rhombohedral TlSbSe2 (#166)
functional: HSE06
computed band gap: 0.08 eV
expt.: TlSbSe2 (monoclinic, P21): band gap 0.82 eV (single crystal)

O2F2 (C2)
functional: HSEsol
computed band gap: 6.66 eV

tetragonal VTiC2 (#123)
functional: r2SCAN
computed band gap: 0.00 eV

Zn4GeO6 (R3)
functional: HSE06
computed band gap: 3.02 eV

trigonal SnIn3MgYN6 (#143)
functional: r2SCAN
computed band gap: 1.09 eV

tetragonal SnGa2BeAs4 (#82)
functional: HSE06
computed band gap: 1.28 eV

trigonal Tm5H4F11 (#164)
functional: HSE06
remark: 4f levels left out
computed band gap: 5.62 eV

cubic WNbKO6 (#216)
functional: r²SCANh
computed band gap: 2.18 eV

monoclinic PrRbSe4 (#5)
functional: HSE06
remark: 4f levels left out
computed band gap: 1.65 eV

cubic Re3TaHf2 (#212)
functional: r2SCAN
computed band gap: 0.00 eV

orthorhombic WBaNF5 (#33)
functional: HSE06
computed band gap: 5.25 eV

Li2Ge2S5 (Pmm2)
functional: HSE06
computed band gap: 2.19 eV

Mg2RhSb (F-43m)
functional: HSE06
computed band gap: 0.00 eV

orthorhombic SiTe2 (silicon ditelluride) (#43)
functional: HSE06
computed band gap: 1.97 eV

tetragonal SnTl2Te5 (#140)
functional: HSE06
computed band gap: 0.29 eV
expt.: SnTl2Te5 (phase not stated): band gap 0.25 eV (Seebeck curve shape)

Ga2SiPo (I-42d)
functional: G0W0 with spin-orbit coupling
computed band gap: 0.57 eV

tetragonal AlCuLi4Si2 (#115)
functional: r2SCAN
computed band gap: 0.00 eV

orthorhombic NdAsSe (#38)
functional: HSE06
remark: 4f levels left out
computed band gap: 0.51 eV

Li6NiSc2O7 (P-1)
functional: evGW0
computed band gap: 4.10 eV

triclinic V5Ta3O20 (#1)
functional: r²SCAN+U
computed band gap: 2.10 eV

monoclinic Te7Se2 (#13)
functional: r2SCAN
computed band gap: 0.78 eV

Hf2N2Te (P-3m1)
functional: HSE06
computed band gap: 0.00 eV

orthorhombic TiO2 (titanium dioxide) (#60)
functional: HSE06
computed band gap: 3.90 eV
expt.: TiO2 (TiO2(B)): band gap 3.0 eV (n-type)

Ca2V2O7 (P-1)
functional: HSE06
computed band gap: 4.67 eV
expt.: band gap 2.67 eV (powder, UV-visible absorption edge)